Computed values

DFT-PBEsol predicts that a (0001) film of Ru (about 13 Å thick, with Pt for the outermost Ru) has a D(E) averaged from about 0.2 eV below to about 0.2 eV above EF of 0.950 states/eV per atom. DFT-PBEsol predicts that the In2Ga2AlAs5(11-20) surface (R3m, no. 160) (8.3 Å thick film) has a surface energy of 0.58 J/m². DFT (LDA) predicts that the (110) surface of CuZr2 (I4/mmm) (11.3 Å film) has a D(E) averaged from about 0.2 eV below to about 0.2 eV above EF of 1.016 states/eV per atom. DFT-PBEsol gives Co (Fm-3m) a volume per atom of 10.4 A^3/atom. Experimentally, Co (Fm-3m) has a volume of 11.13 Å³/atom (diffraction). DFT-r2SCAN gives Ge substituting for B in Li3BN2 (P42/mnm) (1 in 4) a calculated width of the largest electronic gap close to EF of 0.449 eV and a calculated electronic gap between occupied and empty levels of 0.108 eV. MACE-MPA-0 (machine-learned potential) gives a neutral oxygen interstitial in monoclinic hafnium oxide (24-atom simulation cell, O-rich chemical potentials) a ΔEf of 1.82 eV. DFT-PBEsol gives TaNb3Ru4 (Cmmm, no. 65) an E_form of -0.27 eV atom⁻¹. TPSS predicts that CsCl-type YCu has a D(E) averaged from about 0.4 eV below to about 0.4 eV above EF of 0.752 states/eV per atom. DFT-PBEsol predicts that the Cu4Al(10-11) surface (R-3m, no. 166) (6.8 Å thick film) has an electron work function of 4.34 eV. DFT-PBE predicts that a neutral phosphorus-on-gallium antisite defect (next to 2 N and 2 P) in Ga3Al3NP5 (Cm, no. 8) (36-atom supercell, elemental reference states) has a ΔEf of 1.53 eV. DFT-PBEsol predicts that a sheet of SnGeTe4 has an electron work function of 5.00 eV. revTPSS gives the RhTaO4(110) surface (I41md, no. 109) (7.1 Å thick film) a calculated direct band gap of 0.617 eV. DFT (LDA) gives a gallium atom occupying a germanium lattice site in GeSiO4 (C2221, no. 20) (1 out of 4) a net spin magnetisation per cell of 1 Bohr magnetons and a maximum spin magnetic moment on a single atom of 0.179 Bohr magnetons. DFT-r2SCAN gives the NaCuSe(100) surface (P4/nmm, no. 129) (8.1 Å thick film) an average distance from each atom to its closest neighbor of 2.542 angstrom, an extent of the slab's atomic coordinates along the surface normal of 6.140 angstrom and a separation of the closest pair of atoms of 2.386 angstrom. DFT-PBEsol gives NbSiC2 (P63mc, no. 186) a D(E) averaged from about 0.2 eV below to about 0.2 eV above EF of 0.423 states/eV per atom. vdW-DF-cx gives a molybdenum atom occupying a niobium lattice site (site 2 of 2) in LaYNb2O8 (C2, no. 5) (1 out of 4) (remark: doubtful: it includes the strain energy of another functional's geometry) a substitution energy E_sub of 3.23 eV. DFT-PBEsol predicts that the Sr3P4(010) surface (Fdd2, no. 43) (8.6 Å thick film) has a surface energy of 0.60 J/m². DFT-PBEsol predicts that the PtGa(001) surface (P213, no. 198) (9.9 Å thick film) has a D(E) averaged from about 0.2 eV below to about 0.2 eV above EF of 0.319 states/eV per atom. rev-vdW-DF2 predicts that a sheet of GeBi2Te4 (R-3m) (2 layers) has an ionization energy of 5.03 eV. DFT-r2SCAN predicts that W2CSi (P63/mmc, no. 194) has a D(E) averaged from about 0.4 eV below to about 0.4 eV above EF of 0.487 states/eV per atom. r2SCAN+rVV10 predicts that Bi4S3Te3 (Cm, no. 8) has a calculated direct band gap of 0.590 eV. Measurements on Bi2Te1.5S1.5 (alloy, R-3m) find a band gap of 0.2 eV (ARPES at 10-80 K). DFT (LDA) predicts that the TiWC2(11-20) surface (R-3m, no. 166) (7.6 Å thick film) has a surface energy of 3.66 J/m². DFT-PBEsol gives CoCu (P-6m2) a D(E) averaged from about 0.2 eV below to about 0.2 eV above EF of 1.060 states/eV per atom, a Fermi velocity averaged over the Fermi surface of 3.017 10⁵ m/s, a spin polarization near the Fermi level of -67.36 % and a maximum spin magnetic moment on a single atom of 1.563 Bohr magnetons. DFT-PBEsol predicts that a (110)-cut slab of ScAg (ca. 12 Å thick) has a D(E) averaged from about 0.2 eV below to about 0.2 eV above EF of 0.987 states/eV per atom.